| Crystal | Symmetry | expt. | Functional | Remark | Formation energy [eV per atom] |
|---|---|---|---|---|---|
| In3Bi3Te5Se | Cm | - | BLYP | doubtful: it includes the strain energy of another functional's geometry | -0.2 |
| LiAl2NbO6 (lithium aluminum niobium oxide) | R3 | - | HSE06 hybrid DFT | - | -2.9 |
| Cs3SbBr6 | Fm-3m | - | DFT-LDA | doubtful: it includes the strain energy of another functional's geometry | -1.5 |
| semseyite (Pb9Sb8S21) | - | - | PET-OMat-S (machine-learned potential) | - | -0.4 |
| Rb4F3Br | Pmmm | - | HSE06 hybrid DFT | - | -2.5 |
| ScB4As5 | I-4 | - | PET-MAD-S 1.6+D3(BJ) (machine-learned potential) | - | 0.0 |
| Y4LaSb5 (yttrium lanthanum antimonide) | I4/m | - | r2SCAN meta-GGA | - | -1.4 |
| ZrNbCoSi2 | I-4m2 | - | SevenNet-l3i5 (machine-learned potential) | - | -0.6 |
| La2MnCo3P4 (lanthanum manganese cobalt phosphide) | P-4m2 | - | SevenNet-0 (machine-learned potential) | - | -1.0 |
| TiN (titanium nitride) | P-6m2 | TiN (Fm-3m): formation enthalpy = -338.1 kJ/mol (298 K) | SCAN+rVV10 | - | -1.7 |
| PdTl2Br4Cl2 | I4/mmm | - | DFT-LDA | doubtful: it includes the strain energy of another functional's geometry | -0.8 |
| intermetallic Nb2Au4Cd3 | P-3m1 | - | HSE06 hybrid DFT | - | 0.0 |